First-principles data

Task: estimate the MEAM (force field) result for L10 NiFe (P4/mmm).
Answer: volume 11.5 Å³ per atom
In experiments on it, the volume is 11.49 Å³/atom (diffraction).

Q: What does DFT-PBEsol give for PdNi (P-3m1)?
A: The a is 2.646 Å, the length of lattice vector c is 8.401 Å, the mass density is 10.77 g/cm³, the mean nearest-neighbour distance is 2.499 Å, the minimum first-shell distance around Ni is 2.402 Å and the largest Ni–ligand distance in the first coordination shell is 2.646 Å.

Q: What does DFT-PBEsol give for Ni2AgCuPd2 (Amm2)?
A: The electronic density of states near the Fermi level (within about 0.2 eV) is 1.202 states/eV per atom, the spin polarization near the Fermi level is -54.72 % and the largest local magnetic moment (spin contribution) is 0.572 μ_B.

Task: estimate the PBE+D3(BJ) result for Sn5S7Se3 (P3m1) (P3m1 order with 10% unlike pairs).
Answer: mass density 5.010 g/cm³, mean nearest-neighbour distance 2.621 Å, a 3.715 Å and length of lattice vector c 29.25 Å